Calculated properties

Task: estimate the r2SCAN meta-GGA result for Ta₃CrMo₂Co₃Pt₃ (P1̄) (remark: doubtful).
Answer: volume 14.6 Å³ per atom

Q: What does MACE-MPA-0 (machine-learned potential) give for MgPdAgIn (F4̄3m)?
A: The shear modulus (Hill average) is 23.56 GPa, the Young's modulus (Hill average) is 64.65 GPa, the elastic constant C11 is 94.99 GPa, the elastic constant C12 is 78.94 GPa, the elastic constant C44 is 46.59 GPa and the Poisson's ratio (Hill average) is 0.372.

Q: What does HSE06+D3(BJ) give for HfMo₃S₅Te₃ (P3m1)?
A: The bulk modulus is 67 GPa.

Task: estimate the SevenNet-0 (machine-learned potential) result for TiCrC₂ (R3m).
Answer: formation energy -0.34 eV per atom

Q: What does DFT (PBEsol) give for HfV2C2 (R-3m)?
A: The calculated band gap is 0.00 eV.

Task: estimate the MACE-MPA-0 (machine-learned potential) result for Al₂BPAs₂ (P3m1) ((0001) in-plane biaxial strain of -0.5%).
Answer: energy relative to the unstrained cell 0.393 meV/atom and mean in-plane stress, positive in tension -0.644 GPa

Q: What does HSE06 hybrid DFT give for YScCSe (P3̄m1) (remark: doubtful)?
A: The calculated smallest direct gap is 1.114 eV.

Experiment gives unstrained GaNbO4 (C2) a volume of 12.59 Å³/atom (diffraction).
Task: estimate the HSE06 hybrid DFT result for GaNbO₄ (I4̄) (+2% [110] uniaxial strain).
Answer: volume 24.9 Å³ per atom